Calculated properties

* CsCl-type MgLa, uniaxial strain ε = -2% along [001]: DFT-r2SCAN resistivity from phonons at 300 K (in the basal plane) 58.45 μΩ cm, resistivity from phonons at 300 K (along c) 62.76 μΩ cm, electron-phonon coupling constant λ 0.644, electrons' mean free path at 300 K 2.893 nm
* B2 PdCa: SCAN (remark: doubtful) mean Fermi velocity 5.031 10⁵ m/s
* rhombohedral GeTe, under biaxial strain of +0.75% in the (0001) plane: PET-OMat-S (machine-learned potential) volume 28.5 Å³/atom; vs experiment: unstrained GeTe (Fm-3m): volume 26.81 Å³/atom (diffraction)
* hcp Mg (P63/mmc), +1.5% biaxial strain in the (0001) plane: EAM (force field) energy relative to the unstrained cell 2.187 meV/atom, mean in-plane stress, positive in tension 0.968 GPa
* Ca2MgC3N6 (C2/m): PET-OMAD-S (machine-learned potential) volume 13.0 Å³/atom
* BNO4 (I-4): DFT (LDA) computed smallest direct gap 6.738 eV
* half-Heusler HfPdSn (F-43m): DFT (LDA) volume 20.1 Å³/atom; vs experiment: volume 20.83 Å³/atom (diffraction)
* LiF: DFT-HSE06 computed smallest direct gap 11.59 eV; vs experiment: band gap 14.0 eV (rock-salt, approximate)
* ordered Ge0.75Si0.25 (P3m1), under biaxial strain of -4.5% in the (0001) plane: DFT-r2SCAN (remark: doubtful: the gap is so narrow that the bands may be crossed or inverted) computed band gap 0.02 eV
* NaI (Fm-3m): DFT-PBEsol volume 32.6 Å³/atom; vs experiment: volume 33.90 Å³/atom (diffraction)
* SrHgO2 (R-3m), under biaxial strain of -0.75% in the (0001) plane: DFT-PBEsol elastic constant C33 201.9 GPa, elastic constant C44 4.56 GPa, energy relative to the unstrained cell 0.674 meV/atom, mean in-plane stress, positive in tension -0.650 GPa, Poisson's ratio (Hill average) 0.395
* KS3Br (R3m): PBEsol+D3(BJ) volume 27.8 Å³/atom
* ordered K0.25Na0.75Cl (Pm-3m): DFT-PBEsol volume 24.5 Å³/atom
* InGa2P3 (I-4m2): DFT-PBEsol density 4.413 g/cm³, mean distance to the nearest neighbour 2.394 Å, lattice constant a 3.941 Å, lattice constant c 16.82 Å, mean distance from the Ga site to its 4 nearest neighbours 2.373 Å
* ZnSe, uniaxial strain ε = -0.8% along [001]: rev-vdW-DF2 energy relative to the unstrained cell 0.202 meV/atom, uniaxial stress, positive in tension -0.344 GPa
* ordered Al0.5Ga0.5P (P-4m2): DFT-HSE06 (remark: doubtful: it includes the strain energy of another functional's geometry) energy of mixing from GaP and AlP in the F-43m structure 2.415 meV/atom
* Na5Li3Te4 (P-43m): DFT-PBEsol longitudinal speed of sound in a polycrystal 3.401 km/s, transverse speed of sound in a polycrystal 1.829 km/s, elastic Debye temperature 198.9 K
* Ga2Se3 (R-3c): PBE+D3 (remark: doubtful) density of states within about 0.2 eV of the Fermi level 0.021 states/eV per atom
* H2CdO2 (P-3m1), under biaxial strain of -2.4% in the (0001) plane: PET-MAD-S 1.6+D3(BJ) (machine-learned potential) energy relative to the unstrained cell 5.636 meV/atom, mean in-plane stress, positive in tension -3.939 GPa
* NaCl-type SrSe: DFT-PBEsol (remark: without LO-TO splitting) highest zone-center phonon frequency 137 cm-1; vs experiment: zone-centre TO phonon 141 cm⁻¹
* alpha-Ta2C, at a pressure of 6 GPa: DFT-r2SCAN phonon-limited resistivity at 300 K 13.0 μΩ cm; vs experiment: Ta2C (P-3m1) at ambient pressure: resistivity 49 μΩ cm (293 K)
* L12 LuAl3: DFT-r2SCAN electron-phonon coupling constant λ 0.244, electrons' mean free path at 300 K 20.45 nm
* Nb3Ir (Pm-3n): DFT (LDA) volume 16.4 Å³/atom; vs experiment: volume 16.89 Å³/atom (diffraction)
* gamma TiAl, under biaxial strain of +1.5% in the (001) plane: DFT-PBEsol (remark: doubtful) energy relative to the unstrained cell 3.372 meV/atom